Simulation summary

According to DFT-PBEsol, Mg3Ti2 in R-3m (remark: without LO-TO splitting) has a maximum zone-center phonon frequency (no LO-TO splitting) of 302 1/cm.
According to DFT-PBEsol, the Hf-Nb compound HfNb<sub>4</sub> in C2/m (remark: without LO-TO splitting) has a maximum zone-center phonon frequency (no LO-TO splitting) of 176 1/cm.
According to DFT-HSE06, the Nb-Zn compound Nb<sub>5</sub>Zn in P-62m (remark: without LO-TO splitting) has a maximum zone-center phonon frequency (no LO-TO splitting) of 239 1/cm.
According to r²SCAN+D3(BJ), Mo<sub>2</sub>S<sub>2</sub>SeTe in Cm (+2% biaxial strain in the (100) plane) (remark: without LO-TO splitting) has a maximum zone-center phonon frequency (no LO-TO splitting) of 422 1/cm.
At the MACE-MPA-0 (machine-learned potential) level, scheelite-type CaMoO4 in I41/a (+1% biaxial strain in the (110) plane, other dimensions held) (remark: without LO-TO splitting) shows a maximum zone-center phonon frequency (no LO-TO splitting) of 833 1/cm. Measurements on unstrained CaMoO4 (I41/a) find a highest zone-centre phonon of 877 cm⁻¹ (Raman spectroscopy).
At the PET-OMat-S (machine-learned potential) level, the Zr-V-Cu compound ZrVCu in Imma (remark: without LO-TO splitting) shows a maximum zone-center phonon frequency (no LO-TO splitting) of 275 1/cm.
At the r²SCAN+D4 level, Ca2Zn3S4Se in I-4m2 (remark: without LO-TO splitting) shows a maximum zone-center phonon frequency (no LO-TO splitting) of 358 1/cm.
According to DFT-PBEsol, ordered In<sub>0.2</sub>Ga<sub>0.8</sub>Sb in I-4m2 (remark: without LO-TO splitting) has a maximum zone-center phonon frequency (no LO-TO splitting) of 219 1/cm.
At the DFT-PBEsol level, CrB-type YGe in Cmcm (+0.8% biaxial strain in the (001) plane) (remark: without LO-TO splitting) shows a maximum zone-center phonon frequency (no LO-TO splitting) of 208 1/cm.
At the DFT-PBEsol level, lithium copper oxide (Li<sub>5</sub>CuO<sub>4</sub>) in C2/m (remark: without LO-TO splitting) shows a maximum zone-center phonon frequency (no LO-TO splitting) of 636 1/cm.
At the HSE06+D3(BJ) level, Pt<sub>3</sub>Se<sub>4</sub>Te<sub>2</sub> in P3m1 (remark: without LO-TO splitting) shows a maximum zone-center phonon frequency (no LO-TO splitting) of 233 1/cm.
At the DFT-HSE06 level, RbK2TlBr4 in P2/m (remark: without LO-TO splitting) shows a maximum zone-center phonon frequency (no LO-TO splitting) of 121 1/cm.
At the DFT-PBEsol level, calcium tin oxide (Ca<sub>6</sub>Sn<sub>2</sub>O) in Fm-3m (remark: without LO-TO splitting) shows a maximum zone-center phonon frequency (no LO-TO splitting) of 317 1/cm.
At the Stillinger-Weber (force field) level, zinc cadmium selenide (ZnCd<sub>2</sub>Se<sub>3</sub>) in P3m1 (remark: without LO-TO splitting) shows a maximum zone-center phonon frequency (no LO-TO splitting) of 314 1/cm.
At the DFT-HSE06 level, MnAu2Ga in Fm-3m (on the lattice of MnCu2Ga) (remark: without LO-TO splitting) shows a maximum zone-center phonon frequency (no LO-TO splitting) of 262 1/cm.
According to HISS, wurtzite BN (+2.25% shear strain between [1-100] and [11-20]) (remark: without LO-TO splitting) has a maximum zone-center phonon frequency (no LO-TO splitting) of 1189 1/cm. Measurements on unstrained BN (hexagonal, AA' stacking, P63/mmc) find a highest zone-centre phonon of 1367 cm⁻¹ (infrared spectroscopy).